Calculated properties

hexagonal MgO (P6<sub>3</sub>mc) (at 300 K) was studied in r²SCAN, where its lattice thermal conductivity along the a axis equals 91 W/m·K, its lattice thermal conductivity κ<sub>l</sub> in the b direction equals 91 W/m·K and its lattice part of the thermal conductivity along c equals 75 W/m·K. Experimentally, MgO (Fm-3m) has a thermal conductivity of 60 W/(m K) (295 K) and a thermal conductivity of 52 W/(m K) (300 K, handbook value).
YAg2In (Fm-3m) was studied in r²SCAN, where its superconducting critical temperature T<sub>c</sub> at μ* = 0.10 equals 0.29 K and its superconducting critical temperature T<sub>c</sub> at μ* = 0.16 equals 0.00 K.